First-principles data

Within r²SCAN, cubic RbCdCl3 in Pm-3m, cubic is found to have a magnetization M of 0.0 μB per atom. Li4P2S6 in P-31m was studied in r2SCAN+rVV10, where its computed smallest valence-to-conduction band separation at the same k-point equals 2.97 eV. Experiment gives Li4P2S6 (trigonal P321) a band gap of 3.74 eV (powder, diffuse reflectance spectroscopy). Within r2SCAN+U+rVV10, NaLaFeO4 in P4/nmm, tetragonal is found to have an E_f of -2.3 eV per atom. L12 TiCo3 in Pm-3m, cubic (double counting: fixed, kelvin: 600) was studied in PBEsol+DMFT at 600 K with a fixed double counting, where its magnetic-ion character at the poorer band edge in DMFT, set to 0 if gapless or if a wide band determines the gap equals 0.0 %. Within r²SCAN, CoAlO3 in R3c is found to have a crystal density of 5.24 g/cm3 and a cohesive energy (E_coh) of 5.67 eV per atom. Th3SiAs2 in P4/nmm, tetragonal was studied in GGA-PBE, where its crystal density equals 8.87 g/cm3, its energy above the convex hull of competing phases equals 11 meV per atom, its cohesive energy (E_coh) equals 6.04 eV per atom and its total density of states (TDOS) at EF equals 0.53 per eV per atom. Within r2SCAN+U, CsFeO2 in Ima2, orthorhombic is found to have a computed band-gap energy of 3.7 eV. Within r2SCAN+D4, Bi2TeS2 in C2/m, monoclinic is found to have a crystal density of 7.05 g/cm3 and an energy above the convex hull of competing phases of 81 meV per atom. Within r²SCAN, Fe2SeS3 in Pc, monoclinic is found to have a magnetization M of 0.0 μB per atom. Mn2TaAs2F3 in C2 was studied in r2SCAN+rVV10, where its crystal density equals 5.88 g/cm3, its energy above the convex hull of competing phases equals 251 meV per atom and its cohesive energy (E_coh) equals 4.64 eV per atom. Co4Be11Si3 in P3m1, trigonal was studied in r²SCAN, where its volume equals 9 Å3/atom. Within r²SCAN, CsRbS in P63/mmc is found to have a crystal density of 3.88 g/cm3 and an energy above the convex hull of competing phases of 44 meV per atom.